BST50 in No. 225, [111] axis strained uniaxially by +1.5% by PBEsol -> volume 12.3 Å³/atom
Nb2CN in No. 139 by PBE -> mean density of states in a window of roughly ±0.4 eV centred on E_F 0.444 states/eV per atom, total-energy difference E − E(ordered P4/nmm) -11.66 meV/atom
Hf3SnS3Se5 in P3m1 by PBE+D3(BJ) -> mass density 6.701 g cm⁻³, mean nearest-neighbour distance 2.617 Å, lattice parameter along the a axis 3.702 Å, lattice constant c 23.90 Å, mean distance d_avg of the 6 nearest atoms from the Sn site 2.690 Å
TaNSe in P21/c by SevenNet-0 (machine-learned potential) (remark: doubtful: it relaxed to a cell whose proportions differ from the given one's by over 8%) -> volume 14.5 Å³/atom
ordered Ga0.75Al0.25P in No. 25 by PBEsol -> hole effective mass (harmonic mean over directions) 0.241 m_e
PbBaPI in No. 25, under 1.5 GPa pressure by HSE06 -> calculated bandgap energy 0.47 eV
SnS, sheet by rev-vdW-DF2 -> average in-plane Young's modulus of the sheet 28.62 N/m
Pt3Cs2S2Se2 in No. 42 by PBEsol (remark: without LO-TO splitting) -> ω_max(Γ) 348 cm⁻¹
lonsdaleite germanium, +2.4% shear, axes [11-20] and [0001] by Tersoff (force field) -> elastic strain energy 2.176 meV/atom, shear stress τ 1.280 GPa
ordered Al0.5Ga0.5N in No. 156 by PBEsol -> static dielectric constant 9.4
CH in P-3m1 by rev-vdW-DF2 -> polycrystalline shear modulus in the Voigt-Reuss-Hill approximation 66.70 GPa, Young's modulus (Voigt–Reuss–Hill average) 157.0 GPa, stiffness matrix element C11 545.5 GPa, stiffness matrix element C12 43.81 GPa, stiffness matrix element C13 3.47 GPa
alpha-Bi2SeO5 by SevenNet-l3i5+D3(BJ) (machine-learned potential) -> volume 16.0 Å³/atom; vs experimental value: volume = 15.91 Å³/atom (293 K, diffraction)
NbSe2Br2 in No. 12, (001) in-plane biaxial strain of +3.6%, no out-of-plane cell relaxation by r2SCAN+D3(BJ)-ATM (remark: doubtful) -> hole effective mass (harmonic mean over directions) 1.644 m_e
cubic double perovskite MoCaBa2O6 by r²SCAN -> enthalpy of formation -2.99 eV per atom
molybdenum diselenide in No. 205, lattice parameters set to RuSe2 values by PBE -> net magnetization 0.43 Bohr magnetons per atom
MnCoNi2 in C2/m by PBE (remark: doubtful) -> enthalpy of formation 0.02 eV per atom
baddeleyite titanium dioxide, ε_biax = +0.8% in the (001) plane by PBE -> volume 10.1 Å³/atom; vs experimental value: unstrained TiO2 (P21/c): volume = 8.68 Å³/atom (diffraction)
Pb3Ge13 in No. 156, under 4 GPa pressure by PET-OMat-S (machine-learned potential) -> volume 25.4 Å³/atom
ordered Hg0.25Zn0.75Te in No. 156, ε_biax = +1.5% in the (11-20) plane by Stillinger-Weber (force field) -> volume 30.1 Å³/atom
CrAgTe2 in No. 160 by r2SCAN+rVV10 -> volume 25.8 Å³/atom
θ-alumina in No. 12, ε_biax = +1.6% in the (001) plane by HSE06@PBE -> calculated bandgap energy 6.26 eV; vs experimental value: unstrained Al2O3 (θ, C2/m): band gap = 7.4 eV
fcc nickel by r2SCAN+rVV10 (remark: doubtful: the average over energy may be far from the value at the Fermi level itself, and can even change the other way) -> mean density of states in a window of roughly ±0.4 eV centred on E_F 1.863 states/eV per atom
ordered Ga0.5Al0.5P in No. 115, (110) in-plane biaxial strain of +2.4%, no out-of-plane cell relaxation by PBEsol (remark: without LO-TO splitting) -> ω_max(Γ) 407 cm⁻¹
AlB2-type zirconium diboride, [11-20] axis strained uniaxially by +3.6% by PBEsol -> volume 10.3 Å³/atom; vs experimental value: unstrained ZrB2 (P6/mmm): volume = 10.18 Å³/atom (diffraction)